Ti6C5N (C2/m), (010) surface, 4.5 Å film by DFT (LDA) => surface energy 4.3 J/m2
bismuth selenoiodide (Pnma), (010) surface plane, 4.2 Å film by RPBE => electron affinity 4.0 eV; vs experiment: BiSeI (Pnma): electron affinity = 4.1 eV (film, UPS ionisation energy minus the measured optical gap)
GaAl2As3 (P3m1), neutral gallium on the aluminum site (site 3 of 4), 36-atom cell by DFT (LDA) => computed widest gap near the Fermi level 0.717 eV, computed gap between filled and empty levels 0.717 eV
In4AlP3As2 (R3m), (11-20) surface plane, 4.2 Å film by r2SCAN+rVV10 (remark: doubtful: it includes the strain energy of another functional's geometry) => surface energy 0.6 J/m2
ordered MgSe0.5Te0.5 (Pmn21) by HSEsol => computed band gap 2.7 eV
LaSn2Pb (P4/mmm) by rev-vdW-DF2 => longitudinal speed of sound in a polycrystal 3.111 km/s, transverse speed of sound in a polycrystal 1.618 km/s, elastic Debye temperature 173.8 K
Ti2PdNiSi2 (Pmc21) by DFT (LDA) (remark: doubtful: it includes the strain energy of another functional's geometry) => formation energy -0.9 eV/atom
lead oxalate (P-1), free-standing 2D crystal, 2 layers by LAK => ionization energy 5.9 eV